Relaxed structures from a DFT study of Au on Hf's site in HfSiO4 (I41/amd)

They can include metastable forms and reference structures, such as a clean host or a free molecule. Learned potentials proposed many of the starting structures, and made any amorphous part.

A periodic cell (AuHf15O64Si16, charge -1), relaxed in r2SCAN with forces of up to 0.11 eV/Å left:
96
Lattice="6.5812 -6.5812 5.9708 6.5812 6.5812 5.9708 -6.5812 -6.5812 5.9708" pbc="T T T"
O -1.224 -1.646 2.67
O 1.224 -1.646 2.671
Si 0 -1.646 3.735
Hf 3.298 1.654 3.731
O 3.357 -2.861 4.157
O 3.358 -0.431 4.157
O 0 -2.865 4.806
O 0 -0.427 4.807
Hf -0.001 -4.95 5.229
Si 3.358 -1.646 5.241
O -4.509 -4.934 5.631
O -2.079 -4.928 5.639
O 2.08 -4.928 5.638
O 4.508 -4.934 5.631
O 2.08 1.636 5.638
O 4.51 1.641 5.63
O 2.122 -1.647 6.294
O 4.541 -1.646 6.41
Au 6.583 -1.644 6.645
Si -3.3 -4.929 6.718
Si 3.3 -4.929 6.718
Hf 0 -1.645 6.71
Si 3.3 1.636 6.717
Hf 6.584 4.937 6.727
O 6.582 -3.731 7.022
O 6.582 0.442 7.022
O 0 -6.137 7.144
O 6.581 -6.138 7.149
O 0.001 -3.707 7.103
O 6.582 2.847 7.15
O -3.298 -6.149 7.797
O 3.298 -6.149 7.798
O -3.303 -3.719 7.802
O 3.303 -3.719 7.803
O 3.303 0.427 7.803
O 3.3 2.856 7.797
Hf -3.28 -8.228 8.202
Hf 3.279 -8.228 8.205
Si 0 -4.907 8.2
Si 6.582 -4.89 8.192
Si 6.583 1.599 8.194
Hf 3.319 -1.645 8.262
O -1.225 -8.228 8.543
O 1.225 -8.228 8.544
O -1.21 -1.647 8.61
O 1.209 -1.647 8.609
O 5.245 -1.647 8.889
O 7.918 -1.646 8.89
O -1.229 -4.856 9.257
O 1.229 -4.856 9.256
O 5.367 -4.89 9.28
O 7.796 -4.89 9.281
O 5.367 1.597 9.281
O 7.797 1.597 9.282
Si 0 -8.228 9.625
Hf 3.283 -4.927 9.705
Si 0 -1.646 9.699
Hf 3.282 1.634 9.705
Hf 9.882 1.635 9.701
Si 6.582 -1.647 9.76
O 3.225 -9.444 10.127
O 3.225 -7.012 10.128
O 3.206 -2.876 10.147
O 9.957 -2.875 10.148
O 3.208 -0.417 10.148
O 9.956 -0.417 10.148
O -0.001 -9.561 10.512
O 0 -6.892 10.509
O -0.001 -2.855 10.791
O 0 -0.438 10.791
O 6.581 -2.871 10.85
O 6.581 -0.421 10.851
Hf 0 -11.508 11.152
Si 3.224 -8.228 11.211
Hf 0.003 -4.948 11.152
Hf 6.581 -4.923 11.2
Si 3.26 -1.646 11.203
Si 9.904 -1.646 11.204
O 2.073 -4.94 11.603
O 4.502 -4.946 11.61
O 4.46 -8.228 12.264
O 2.063 -1.646 12.303
O 4.489 -1.646 12.257
O 8.675 -1.646 12.258
O 11.101 -1.646 12.304
O 2.042 -8.228 12.38
Si 3.282 -4.945 12.689
Hf 6.581 -1.648 12.678
O 6.582 -6.166 13.074
O 6.582 -3.739 13.115
O 3.279 -6.156 13.773
O 3.282 -3.724 13.768
Hf 3.262 -8.228 14.231
Si 6.581 -4.967 14.172
O 5.352 -5.018 15.229
O 7.811 -5.017 15.228

A periodic cell (AuHf15O64Si16, charge +1), relaxed in r2SCAN with forces of up to 0.15 eV/Å left:
96
Lattice="6.5812 -6.5812 5.9708 6.5812 6.5812 5.9708 -6.5812 -6.5812 5.9708" pbc="T T T"
O -1.207 -1.644 2.663
O 1.208 -1.644 2.663
Hf 3.287 1.655 3.731
Si 0 -1.645 3.755
O 3.323 -2.864 4.128
O 3.328 -0.428 4.129
O 0 -2.865 4.824
O 0 -0.427 4.826
Hf 0 -4.952 5.23
Si 3.315 -1.646 5.194
O -4.521 -4.912 5.644
O -2.082 -4.928 5.638
O 2.083 -4.929 5.637
O 4.522 -4.913 5.642
O 2.083 1.635 5.637
O 4.522 1.624 5.642
Au 6.582 -1.652 6.314
O 2.138 -1.645 6.303
O 4.559 -1.65 6.307
Si -3.298 -4.925 6.721
Si 3.299 -4.925 6.719
Hf 0 -1.646 6.733
Si 3.299 1.634 6.719
Hf 6.583 4.936 6.76
O 0 -6.16 7.138
O 6.581 -6.088 7.142
O 0 -3.72 7.136
O 6.582 -3.67 7.081
O 6.582 0.384 7.076
O 6.581 2.802 7.146
O -3.302 -6.15 7.792
O 3.303 -6.149 7.793
O -3.291 -3.715 7.808
O 3.292 -3.717 7.808
O 3.294 0.424 7.807
O 3.303 2.857 7.793
Hf -3.314 -8.227 8.184
Hf 3.314 -8.227 8.186
Si 0 -4.938 8.205
Si 6.582 -4.861 8.228
Si 6.582 1.571 8.225
Hf 3.327 -1.646 8.268
O -1.236 -8.227 8.561
O 1.236 -8.227 8.561
O -1.212 -1.647 8.616
O 1.212 -1.647 8.615
O 5.268 -1.645 8.792
O 7.896 -1.644 8.793
O -1.207 -4.945 9.3
O 1.207 -4.945 9.299
O 5.364 -4.894 9.295
O 7.799 -4.894 9.296
O 5.364 1.602 9.293
O 7.798 1.602 9.295
Si 0 -8.225 9.553
Hf 3.293 -4.925 9.707
Si 0.001 -1.646 9.692
Si 6.582 -1.646 9.698
Hf 3.293 1.635 9.706
Hf 9.868 1.635 9.701
O 3.259 -9.444 10.099
O 3.255 -7.009 10.1
O 3.211 -2.874 10.144
O 9.953 -2.874 10.144
O 3.211 -0.416 10.144
O 9.954 -0.417 10.144
O 0 -9.459 10.658
O 0 -6.995 10.661
O 6.581 -2.864 10.807
O -0.001 -2.843 10.8
O 0 -0.448 10.799
O 6.581 -0.428 10.807
Hf 0.003 -11.606 11.186
Si 3.267 -8.227 11.165
Hf 6.58 -4.921 11.203
Hf 0.002 -4.849 11.186
Si 3.257 -1.645 11.201
Si 9.907 -1.646 11.201
O 2.059 -4.957 11.614
O 4.5 -4.946 11.609
O 2.022 -8.231 12.277
O 4.444 -8.226 12.273
O 2.049 -1.646 12.297
O 4.484 -1.645 12.259
O 8.68 -1.645 12.26
O 11.114 -1.646 12.298
Hf 6.581 -1.646 12.603
Si 3.283 -4.948 12.69
O 6.582 -6.155 13.108
O 6.582 -3.712 13.107
O 3.288 -6.158 13.777
O 3.279 -3.724 13.763
Hf 3.254 -8.227 14.236
Si 6.581 -4.934 14.174
O 5.375 -4.927 15.27
O 7.788 -4.927 15.269

A periodic cell (AuHf15O64Si16, charge +3), relaxed in r2SCAN with forces of up to 0.37 eV/Å left:
96
Lattice="6.5812 -6.5812 5.9708 6.5812 6.5812 5.9708 -6.5812 -6.5812 5.9708" pbc="T T T"
O -1.206 -1.664 2.647
O 1.225 -1.645 2.664
Si -0.001 -1.653 3.729
Hf 3.284 1.623 3.742
O 3.356 -2.858 4.134
O 3.324 -0.431 4.153
O -0.023 -2.849 4.836
O -0.031 -0.454 4.829
Hf -0.011 -4.92 5.243
Si 3.357 -1.653 5.207
O -4.526 -4.907 5.643
O 2.069 -4.881 5.63
O 4.504 -4.934 5.623
O 2.089 1.626 5.647
O 4.532 1.618 5.629
O -2.088 -4.912 5.652
O 2.139 -1.662 6.301
O 4.553 -1.612 6.359
Si -3.311 -4.907 6.729
Si 3.292 -4.913 6.705
Hf 0.073 -1.657 6.674
Si 3.315 1.627 6.719
Hf 6.613 4.96 6.742
O 0.044 -6.143 7.124
O 6.578 -6.088 7.143
O -0.043 -3.699 7.144
O 6.578 -3.665 7.124
Au 6.463 -1.645 7.137
O 6.48 0.386 7.105
O 6.588 2.803 7.122
O -3.296 -6.13 7.81
O 3.287 -6.135 7.773
O -3.342 -3.679 7.815
O 3.321 -3.693 7.795
O 3.315 0.406 7.802
O 3.33 2.847 7.794
Hf 3.32 -8.227 8.144
Hf -3.276 -8.219 8.212
Si 0.01 -4.935 8.204
Si 6.582 -4.906 8.248
Si 6.557 1.624 8.24
Hf 3.218 -1.637 8.251
O 1.252 -8.359 8.536
O 1.226 -1.655 8.608
O -1.151 -1.64 8.597
O 7.831 -1.648 8.627
O -1.181 -8.1 8.651
O 5.367 -1.718 8.781
O -1.18 -5.003 9.322
O 1.226 -4.872 9.282
O 5.369 -4.888 9.315
O 7.798 -4.917 9.316
O 5.351 1.625 9.315
O 7.783 1.609 9.293
Si 0.062 -8.42 9.613
Hf 3.302 -4.899 9.688
Si 0.041 -1.637 9.713
Hf 3.268 1.642 9.71
Hf 9.868 1.658 9.699
Si 6.663 -1.663 9.827
O 3.283 -6.974 10.023
O 3.168 -9.435 10.1
O 9.927 -2.861 10.139
O 3.31 -2.839 10.122
O 3.306 -0.431 10.123
O 9.888 -0.44 10.132
O -0.104 -9.599 10.621
O 0.54 -7.109 10.673
O 0.013 -2.851 10.789
O 6.666 -2.884 10.837
O 0.028 -0.452 10.805
O 6.631 -0.421 10.809
Si 3.146 -8.167 11.059
Hf -0.018 -11.547 11.153
Hf 6.577 -4.967 11.229
Hf 0.02 -4.838 11.166
Si 3.313 -1.634 11.222
Si 9.911 -1.646 11.222
O 4.495 -4.967 11.616
O 2.062 -4.938 11.606
O 1.398 -7.776 11.66
O 4.096 -8.214 12.328
O 2.091 -1.645 12.29
O 4.537 -1.642 12.287
O 8.68 -1.643 12.261
O 11.131 -1.641 12.28
Si 3.277 -4.954 12.698
Hf 6.607 -1.65 12.721
O 6.586 -6.199 13.077
O 6.535 -3.749 13.125
O 3.201 -6.191 13.767
O 3.302 -3.731 13.776
Si 6.564 -4.992 14.174
Hf 3.454 -8.218 14.317
O 5.337 -5.076 15.23
O 7.793 -5.013 15.237

A periodic cell (AuHf15O64Si16, charge -3), relaxed in r2SCAN with forces of up to 0.24 eV/Å left:
96
Lattice="6.5812 -6.5812 5.9708 6.5812 6.5812 5.9708 -6.5812 -6.5812 5.9708" pbc="T T T"
O -1.232 -1.649 2.678
O 1.233 -1.65 2.679
Si 0 -1.642 3.732
Hf 3.298 1.661 3.729
O 3.292 -2.856 4.131
O 3.281 -0.42 4.127
O -0.001 -2.872 4.788
O 0 -0.406 4.781
Hf -0.001 -4.934 5.234
Si 3.23 -1.636 5.218
O -4.497 -4.928 5.624
O 2.074 -4.919 5.65
O 4.498 -4.929 5.624
O 2.075 1.644 5.65
O 4.497 1.649 5.626
O -2.074 -4.918 5.651
O 1.961 -1.642 6.227
O 4.323 -1.623 6.371
Si -3.3 -4.92 6.718
Si 3.3 -4.92 6.716
Au 6.581 -1.653 6.729
Hf 0 -1.638 6.722
Si 3.299 1.645 6.718
Hf 6.583 4.94 6.712
O 6.582 -3.902 7.061
O 0 -3.714 7.114
O 6.583 0.608 7.067
O 6.582 -6.265 7.214
O 0 -6.136 7.15
O 6.58 2.971 7.199
O -3.302 -6.146 7.783
O 3.302 -6.144 7.784
O -3.291 -3.72 7.808
O 3.292 -3.721 7.808
O 3.289 0.448 7.811
O 3.3 2.87 7.785
Hf -3.287 -8.219 8.204
Hf 3.287 -8.218 8.204
Si 6.582 -4.994 8.217
Si 0 -4.911 8.216
Hf 3.337 -1.636 8.2
Si 6.582 1.706 8.215
O -1.229 -8.216 8.561
O 1.23 -8.216 8.561
O -1.219 -1.638 8.623
O 1.218 -1.638 8.621
O 5.202 -1.637 8.945
O 7.961 -1.638 8.945
O -1.241 -4.853 9.252
O 1.241 -4.853 9.251
O 5.365 -4.931 9.306
O 7.798 -4.931 9.307
O 5.365 1.657 9.306
O 7.798 1.658 9.307
Si 0 -8.22 9.664
Hf 3.282 -4.92 9.704
Si 0.001 -1.639 9.703
Si 6.581 -1.638 9.743
Hf 3.281 1.643 9.704
Hf 9.883 1.644 9.702
O 3.292 -9.436 10.101
O 3.302 -7.002 10.097
O 3.207 -2.881 10.156
O 9.956 -2.88 10.155
O 3.208 -0.397 10.155
O 9.955 -0.398 10.154
O 0 -9.597 10.465
O 0 -6.85 10.476
O 0 -2.86 10.781
O 6.581 -2.868 10.846
O 0 -0.422 10.785
O 6.582 -0.409 10.846
Hf 0.001 -11.464 11.202
Si 3.352 -8.218 11.189
Hf 0.003 -4.982 11.209
Hf 6.581 -4.926 11.202
Si 3.271 -1.638 11.189
Si 9.892 -1.638 11.189
O 2.085 -4.932 11.597
O 4.508 -4.938 11.621
O 4.621 -8.223 12.198
O 2.257 -8.206 12.34
O 2.077 -1.639 12.296
O 4.497 -1.638 12.253
O 8.666 -1.638 12.253
O 11.087 -1.639 12.296
Si 3.283 -4.937 12.688
Hf 6.581 -1.639 12.689
O 6.582 -6.143 13.079
O 6.582 -3.722 13.124
O 3.293 -6.133 13.783
O 3.282 -3.712 13.755
Hf 3.243 -8.217 14.167
Si 6.582 -4.949 14.187
O 5.341 -5.012 15.222
O 7.822 -5.011 15.222

A periodic cell (AuHf15O64Si16, charge -2, atomic moments summing to 1 μB), relaxed in r2SCAN with forces of up to 0.21 eV/Å left:
96
Lattice="6.5812 -6.5812 5.9708 6.5812 6.5812 5.9708 -6.5812 -6.5812 5.9708" pbc="T T T"
O -1.226 -1.647 2.67
O 1.227 -1.646 2.671
Si 0 -1.646 3.731
Hf 3.297 1.652 3.729
O 3.311 -2.861 4.143
O 3.312 -0.431 4.144
O 0 -2.872 4.794
O 0 -0.421 4.794
Hf 0 -4.945 5.229
Si 3.287 -1.646 5.234
O -4.501 -4.936 5.629
O -2.075 -4.929 5.643
O 2.076 -4.93 5.642
O 4.502 -4.936 5.627
O 2.076 1.637 5.642
O 4.502 1.644 5.627
O 2.032 -1.646 6.266
O 4.423 -1.646 6.383
Si -3.298 -4.93 6.717
Si 3.298 -4.93 6.716
Hf 0 -1.645 6.713
Au 6.582 -1.647 6.709
Si 3.298 1.637 6.716
Hf 6.583 4.937 6.72
O 6.582 -3.808 7.05
O 6.581 0.516 7.049
O 0 -6.141 7.148
O 0.001 -3.716 7.107
O 6.581 -6.199 7.169
O 6.581 2.908 7.17
O -3.297 -6.153 7.79
O 3.298 -6.152 7.791
O -3.293 -3.725 7.805
O 3.293 -3.726 7.805
O 3.294 0.433 7.805
O 3.299 2.859 7.791
Hf -3.283 -8.227 8.203
Hf 3.283 -8.227 8.205
Si 0 -4.914 8.208
Si 6.582 -4.942 8.199
Hf 3.323 -1.647 8.225
Si 6.582 1.65 8.199
O -1.228 -8.228 8.555
O 1.228 -8.227 8.555
O -1.214 -1.647 8.617
O 1.214 -1.647 8.617
O 5.232 -1.646 8.902
O 7.93 -1.646 8.903
O -1.233 -4.859 9.257
O 1.234 -4.859 9.256
O 5.366 -4.918 9.29
O 7.796 -4.918 9.291
O 5.366 1.626 9.29
O 7.796 1.626 9.291
Si 0 -8.228 9.646
Hf 3.284 -4.928 9.704
Si 0 -1.646 9.701
Hf 3.282 1.636 9.704
Hf 9.881 1.636 9.7
Si 6.581 -1.647 9.755
O 3.271 -9.443 10.114
O 3.271 -7.012 10.114
O 3.213 -2.879 10.146
O 9.95 -2.879 10.146
O 3.214 -0.413 10.146
O 9.95 -0.413 10.146
O 0 -9.577 10.5
O 0 -6.877 10.498
O -0.001 -2.86 10.786
O 6.581 -2.874 10.848
O 0 -0.432 10.786
O 6.582 -0.419 10.848
Hf 0.002 -11.487 11.18
Si 3.295 -8.227 11.204
Hf 0.002 -4.968 11.18
Hf 6.581 -4.929 11.2
Si 3.268 -1.646 11.195
Si 9.895 -1.646 11.195
O 2.079 -4.938 11.599
O 4.506 -4.944 11.614
O 4.551 -8.228 12.236
O 2.07 -1.646 12.296
O 4.495 -1.646 12.255
O 8.669 -1.646 12.256
O 11.093 -1.646 12.297
O 2.158 -8.228 12.353
Si 3.284 -4.944 12.688
Hf 6.581 -1.647 12.687
O 6.582 -6.157 13.078
O 6.582 -3.733 13.119
O 3.288 -6.149 13.775
O 3.283 -3.722 13.761
Hf 3.257 -8.227 14.193
Si 6.582 -4.96 14.179
O 5.348 -5.015 15.228
O 7.815 -5.014 15.228

A periodic cell (AuHf15O64Si16, atomic moments summing to 0.9 μB), relaxed in r2SCAN with forces of up to 0.14 eV/Å left:
96
Lattice="6.5812 -6.5812 5.9708 6.5812 6.5812 5.9708 -6.5812 -6.5812 5.9708" pbc="T T T"
O -1.217 -1.645 2.672
O 1.218 -1.645 2.672
Si 0 -1.645 3.748
Hf 3.29 1.654 3.73
O 3.339 -2.863 4.139
O 3.341 -0.429 4.14
O 0 -2.861 4.824
O 0 -0.43 4.824
Hf 0 -4.95 5.23
Si 3.335 -1.646 5.211
O -4.512 -4.929 5.638
O -2.08 -4.927 5.64
O 2.081 -4.927 5.638
O 4.512 -4.929 5.637
O 2.08 1.635 5.638
O 4.512 1.639 5.636
O 2.138 -1.646 6.301
O 4.562 -1.648 6.336
Au 6.582 -1.649 6.392
Si -3.297 -4.929 6.72
Si 3.297 -4.929 6.719
Hf 0 -1.644 6.724
Si 3.297 1.637 6.719
Hf 6.583 4.937 6.743
O 0 -6.149 7.138
O 6.581 -6.143 7.149
O 0 -3.713 7.127
O 6.582 -3.74 7.062
O 6.582 0.452 7.062
O 6.581 2.856 7.15
O -3.298 -6.151 7.794
O 3.298 -6.15 7.794
O -3.297 -3.717 7.804
O 3.298 -3.718 7.804
O 3.299 0.426 7.804
O 3.298 2.858 7.795
Hf -3.302 -8.227 8.19
Hf 3.302 -8.227 8.193
Si 0 -4.926 8.206
Si 6.582 -4.902 8.212
Si 6.582 1.613 8.211
Hf 3.331 -1.646 8.259
O -1.23 -8.225 8.553
O 1.23 -8.225 8.553
O -1.213 -1.646 8.612
O 1.213 -1.646 8.611
O 5.264 -1.645 8.811
O 7.899 -1.645 8.812
O -1.215 -4.916 9.286
O 1.216 -4.916 9.286
O 5.366 -4.914 9.292
O 7.797 -4.913 9.293
O 5.366 1.624 9.292
O 7.797 1.624 9.293
Si 0 -8.227 9.578
Hf 3.291 -4.926 9.705
Si 0 -1.646 9.692
Si 6.581 -1.646 9.709
Hf 3.289 1.635 9.705
Hf 9.873 1.635 9.701
O 3.243 -9.444 10.11
O 3.242 -7.009 10.111
O 3.215 -2.873 10.142
O 9.948 -2.873 10.141
O 3.216 -0.418 10.142
O 9.948 -0.419 10.142
O 0 -9.499 10.606
O 0 -6.959 10.612
O 6.581 -2.865 10.815
O -0.001 -2.849 10.791
O 0 -0.443 10.791
O 6.582 -0.426 10.815
Hf 0.002 -11.572 11.194
Si 3.247 -8.227 11.181
Hf 0.002 -4.883 11.196
Hf 6.58 -4.922 11.201
Si 3.261 -1.646 11.2
Si 9.902 -1.646 11.2
O 2.07 -4.943 11.608
O 4.502 -4.946 11.61
O 2.02 -8.229 12.306
O 4.445 -8.227 12.271
O 2.058 -1.646 12.297
O 4.489 -1.645 12.257
O 8.675 -1.646 12.257
O 11.106 -1.646 12.298
Hf 6.581 -1.646 12.629
Si 3.285 -4.944 12.69
O 6.582 -6.159 13.096
O 6.582 -3.723 13.109
O 3.282 -6.156 13.774
O 3.283 -3.722 13.765
Hf 3.25 -8.227 14.227
Si 6.581 -4.947 14.177
O 5.366 -4.959 15.257
O 7.797 -4.958 15.256

A periodic cell (AuHf15O64Si16, charge +2, atomic moments summing to 0.9 μB), relaxed in r2SCAN with forces of up to 0.19 eV/Å left:
96
Lattice="6.5812 -6.5812 5.9708 6.5812 6.5812 5.9708 -6.5812 -6.5812 5.9708" pbc="T T T"
O -1.176 -1.685 2.619
O 1.244 -1.65 2.677
Si 0.007 -1.658 3.728
Hf 3.282 1.626 3.744
O 3.343 -2.854 4.136
O 3.313 -0.431 4.158
O -0.038 -2.857 4.83
O -0.046 -0.451 4.819
Hf -0.013 -4.934 5.239
Si 3.314 -1.653 5.22
O -4.529 -4.891 5.648
O -2.089 -4.919 5.649
O 2.062 -4.865 5.624
O 4.495 -4.93 5.616
O 2.085 1.625 5.644
O 4.527 1.613 5.627
O 2.082 -1.66 6.293
O 4.491 -1.63 6.372
Si -3.311 -4.905 6.726
Si 3.284 -4.902 6.699
Hf 0.022 -1.656 6.681
Si 3.311 1.623 6.718
Hf 6.623 4.945 6.741
O 0.046 -6.143 7.13
O 6.578 -6.111 7.146
O -0.06 -3.702 7.145
O 6.524 -3.692 7.117
Au 6.398 -1.681 7.105
O 6.478 0.364 7.085
O 6.592 2.789 7.119
O -3.29 -6.125 7.811
O 3.279 -6.131 7.751
O -3.34 -3.678 7.81
O 3.307 -3.693 7.799
O 3.295 0.411 7.807
O 3.336 2.846 7.787
Hf 3.346 -8.223 8.135
Hf -3.257 -8.214 8.222
Si 0.007 -4.935 8.207
Si 6.574 -4.914 8.239
Si 6.553 1.59 8.22
Hf 3.211 -1.633 8.258
O 1.281 -8.364 8.531
O 1.199 -1.655 8.602
O 7.791 -1.668 8.619
O -1.188 -1.644 8.614
O -1.15 -8.09 8.678
O 5.255 -1.661 8.925
O -1.18 -5.013 9.328
O 1.226 -4.87 9.279
O 5.369 -4.879 9.316
O 7.796 -4.922 9.305
O 5.351 1.598 9.307
O 7.779 1.599 9.281
Si 0.111 -8.399 9.638
Hf 3.302 -4.893 9.682
Si 0.022 -1.645 9.714
Hf 3.266 1.65 9.71
Hf 9.863 1.66 9.699
Si 6.625 -1.659 9.818
O 3.413 -6.963 9.977
O 3.236 -9.42 10.084
O 9.922 -2.861 10.132
O 3.249 -2.844 10.146
O 3.245 -0.417 10.149
O 9.882 -0.438 10.125
O -0.07 -9.593 10.631
O 0.644 -7.106 10.671
O 0.013 -2.863 10.79
O 6.677 -2.88 10.846
O 0.025 -0.455 10.805
O 6.67 -0.424 10.83
Si 3.2 -8.132 11.036
Hf -0.021 -11.54 11.164
Hf 6.575 -4.955 11.224
Hf 0.029 -4.867 11.178
Si 3.301 -1.631 11.23
Si 9.912 -1.646 11.213
O 1.593 -7.759 11.629
O 4.501 -4.952 11.619
O 2.072 -4.937 11.604
O 4.155 -8.207 12.319
O 2.096 -1.644 12.319
O 4.54 -1.638 12.288
O 8.694 -1.647 12.264
O 11.138 -1.643 12.266
Si 3.282 -4.947 12.696
Hf 6.624 -1.65 12.716
O 6.573 -6.193 13.078
O 6.539 -3.744 13.129
O 3.209 -6.182 13.765
O 3.309 -3.728 13.78
Si 6.563 -4.986 14.177
Hf 3.401 -8.215 14.298
O 5.336 -5.064 15.234
O 7.791 -5.005 15.238
